Simulation summary

When Ca1 F4 Mg1 (P4/mmm, tetragonal) is calculated with r2SCAN (remark: doubtful: it includes the strain energy of another functional's geometry), the energy of mixing from CaF2 and MgF2 in the Fm-3m structure is 48.69 meV/atom. We ran PBEsol on Ti1 Zr1 (Pmmn, orthorhombic) and found that its density of states within about 0.2 eV of the Fermi level is 1.145 states/eV per atom and its mean Fermi velocity is 2.526 10⁵ m/s. When As replacing Si (site 5 of 9) in Ge1 Si9 (R3m, rhombohedral) (site fraction 1/36) is calculated with PBEsol, the substitution energy is 0.33 eV. When Pb replacing In in As3 Ga2 In2 Sb1 (Amm2, orthorhombic) (25% Pb substitution) is calculated with PBE, the lattice constant a is 4.344 Å, the lattice constant b is 8.653 Å, the lattice constant c is 12.36 Å, the mean distance from the doped site to its 4 nearest neighbours is 2.823 Å and the change in volume per atom is 2.797 %. We ran r2SCAN on an In1 N4 Sc1 Y2(100) slab (I4̄m2, tetragonal) (slab thickness = 7.2 Å) and found that its ionization potential is 3.70 eV. When a Ge1 O4 Si1(010) slab (Cmmm, orthorhombic) (slab thickness = 15.3 Å) is calculated with PBE+D3 (remark: doubtful: it includes the strain energy of another functional's geometry), the surface energy is 1.28 J/m². We ran PET-OMat-S (machine-learned potential) on a neutral Hg-on-Se antisite in Cd2 Hg1 Se1 Te2 (P3m1, trigonal) (supercell size: 24 atoms, reference: pure elements) and found that its defect formation energy is 2.46 eV. When a (110) slab of zinc oxide (ZnO) (P4₂/mnm, tetragonal) (slab thickness = 17.6 Å) is calculated with PBEsol, the ionization potential is 5.97 eV. Experimentally, ZnO (P63mc) has an ionisation energy of 7.82 eV (photothreshold). We ran LDA on a neutral vacancy on the Ti sublattice in FeB-type titanium monosilicide (Pnma, orthorhombic) (Ti-rich case, periodic cell with 32 atoms) (remark: doubtful: it includes the strain energy of another functional's geometry) and found that its defect formation energy is 3.63 eV. We ran PBEsol on a Co1 Fe1 Mn1(100) slab (Fmm2, orthorhombic) (slab thickness = 6.8 Å) and found that its mean distance to the nearest neighbour is 2.361 Å, its distance between the film's outermost nuclei is 5.856 Å and its shortest distance between two atoms is 2.291 Å. When an Al1 As6 In5(010) slab (Cm, monoclinic) (slab thickness = 19.2 Å) is calculated with PBE (remark: doubtful: it includes the strain energy of another functional's geometry), the surface energy is 0.49 J/m². We ran r²SCAN+rVV10 on fluorite-type cobalt disilicide and found that its density of states within about 0.2 eV of the Fermi level is 0.324 states/eV per atom and its mean Fermi velocity is 7.867 10⁵ m/s. We ran HSE06 on Mo1 S4 W1 (P6̄m2, hexagonal) and found that its computed widest gap near the Fermi level is 1.387 eV and its computed gap between filled and empty levels is 1.387 eV. Measurements on Mo1 S4 W1 (alloy, P63/mmc) find a band gap of 1.4 eV (photoluminescence at ambient conditions). When an Al1 Co1 Ru1(001) slab (Cmcm, orthorhombic) (slab thickness = 6.4 Å) is calculated with PET-OMat-S (machine-learned potential), the surface energy is 1.73 J/m². We ran PBE on 3R-molybdenum disulfide (R3m, rhombohedral) and found that its computed band gap is 0.75 eV. When Br2 Cl1 Cs2 I3 Mg2 (Pm, monoclinic) is calculated with PBEsol, the volume is 35.8 Å³ per atom. We ran HSE06 on a Cd1 Mg2 O4 Zn1(112̄0) slab (R3m, rhombohedral) (slab thickness = 4.7 Å) and found that its computed band gap is 2.43 eV. When Hf3 O8 Si1 (Immm, orthorhombic) is calculated with LDA, the computed band gap is 2.56 eV. When Ag1 Al2 Cu1 Se4 (I4̄, tetragonal) is calculated with PET-MAD-S 1.6+D3(BJ) (machine-learned potential), the bulk modulus is 64 GPa. We ran LAK on a neutral vacancy on the S sublattice (next to 2 Bi and 1 Sb) in a sheet of Bi1 S3 Sb3 Te3 (supercell size: 20 atoms, reference: pure elements) (remark: doubtful: it includes the strain energy of another functional's geometry) and found that its defect formation energy is 1.68 eV. We ran HSE06@PBE on an O1 Rb1(100) slab (Immm, orthorhombic) (slab thickness = 8.3 Å) and found that its computed smallest direct gap is 2.401 eV. When In replacing Li in Hg1 Li1 Na1 (P6̄m2, hexagonal) (site fraction 1/12) is calculated with PBE+D3(BJ) (remark: doubtful: it includes the strain energy of another functional's geometry), the substitution energy is -0.16 eV. We ran PET-OMat-S (machine-learned potential) on a Pd1 Pt1 Sn8(100) slab (C222, orthorhombic) (slab thickness = 9.8 Å) and found that its surface energy is 0.62 J/m². We ran SevenNet-0 (machine-learned potential) on Si replacing Ga (site 1 of 2) in Ga2 In1 P3 (P3m1, trigonal) (site fraction 1/8) and found that its substitution energy is 0.63 eV.